Calculated properties

1. HgCl2 (Pnma): AM05 (remark: it relaxed far from the starting structure) a 22.617 angstrom, b 6.666 angstrom, lattice parameter c 4.092 angstrom; vs experiment: a = 12.776, b = 5.986, c = 4.333 Å (on the paper's own axes)
2. Ba2BiInSe5 (#36): PBE a 4.362 angstrom, b 19.456 angstrom, lattice parameter c 13.380 angstrom; vs experiment: a = 4.328, b = 19.117, c = 13.181 Å (293 K, diffraction, on the paper's own axes)
3. type-I clathrate Ba4Au3Ge20: r2SCAN a 10.843 angstrom; vs experiment: a = 10.797 Å (clathrate type I, 298 K)
4. hcp Zn: vdW-DF-cx a 2.603 angstrom, lattice parameter c 4.920 angstrom; vs experiment: a = 2.665, c = 4.946 Å (hexagonal)
5. B2 ScCu (Pm-3m): r²SCAN0 a 3.251 angstrom; vs experiment: a = 3.256 Å (CsCl type, 298 K)
6. rhombohedral SbI3 (#148): rev-vdW-DF2 a 7.437 angstrom, lattice parameter c 20.607 angstrom; vs experiment: a = 7.47 Å (hR8)
7. CsYZnSe3 (Cmcm): rev-vdW-DF2 a 4.139 angstrom, b 15.788 angstrom, lattice parameter c 10.897 angstrom; vs experiment: a = 4.141, b = 15.815, c = 10.928 Å (153 K, diffraction, on the paper's own axes)
8. Rb2AgVS4 (Fddd): PBEsol a 5.704 angstrom, b 13.326 angstrom, lattice parameter c 23.022 angstrom; vs experiment: a = 5.82, b = 13.359, c = 23.184 Å (diffraction, on the paper's own axes)